Calculated properties

revTPSS run on zinc-blende AlAs (F-43m) finished: calculated band gap = 1.46 eV; vs experiment: band gap = 2.16 eV (298 K)
LDA run on Ti2Ga (P-62m) finished: formation energy = -0.33 eV per atom; vs experiment: Ti2Ga (P63/mmc): formation enthalpy = -117 kJ/mol (give or take 0.015, by high-temperature direct synthesis calorimetry)
HISS run on ZnPd6Hf (P4/mmm, tetragonal), biaxially strained by +0.75% in the (001) plane finished: calculated band gap = 0.00 eV
PBEsol run on Cu2YLaSi2 (P-3m1, trigonal) finished: formation energy = -0.68 eV per atom
r²SCAN+D3(BJ) run on VSCl (C2/m, monoclinic) (remark: doubtful) finished: lowest optical phonon at the zone centre (negative if imaginary) = 137.0 cm⁻¹
HSE06 run on rock-salt TaC (Fm-3m), +2.25% shear strain between [001] and [110] finished: calculated band gap = 0.00 eV
PBEsol run on Lu3C2 (P-3m1, trigonal) finished: bulk modulus = 62 GPa
r²SCAN+D3(BJ) run on 2H-tungsten disulphide, external pressure of 4 GPa finished: lattice constant a = 3.139 Å, lattice constant c = 11.87 Å, density = 8.131 g/cm³, mean distance to the nearest neighbour = 2.393 Å, shortest distance from W to its first shell of neighbours = 2.393 Å, longest distance from W to its first shell of neighbours = 2.393 Å; vs experiment: WS2 (C7, P63/mmc) at ambient pressure: density = 7.5 g/cm³; WS2 (tungstenite, P63/mmc) at ambient pressure: a = 3.154, c = 12.362 Å
r2SCAN run on SnNi6Ta (P4/mmm, tetragonal) finished: volume = 12.3 Å³ per atom
PET-MAD-S 1.6 (machine-learned potential) run on SnGe12Si3 (P3m1, trigonal), biaxially strained by +1.5% in the (0001) plane finished: lowest optical phonon at the zone centre (negative if imaginary) = 29.90 cm⁻¹
PBEsol run on α-lead(IV) oxide, uniaxial strain ε = -0.5% along [100] finished: lowest optical phonon at the zone centre (negative if imaginary) = 78.02 cm⁻¹
SevenNet-0 (machine-learned potential) run on Zn6Se5O (Pm, monoclinic), using the Zn6S5O cell parameters (remark: without LO-TO splitting) finished: highest zone-center phonon = 431 cm⁻¹
PBEsol run on PtMgH4 (Immm, orthorhombic) finished: formation energy = -0.30 eV per atom
PET-OMAD-S (machine-learned potential) run on RhPdSc2 (P4/mmm, tetragonal) finished: formation energy = -0.96 eV per atom
LAK run on Sr2CaPbTe4 (P2/m) (remark: doubtful) finished: electron effective mass = 0.41 electron masses
OFR2 run on SnPdBaSi2 (I4mm, tetragonal) finished: volume = 22.0 Å³ per atom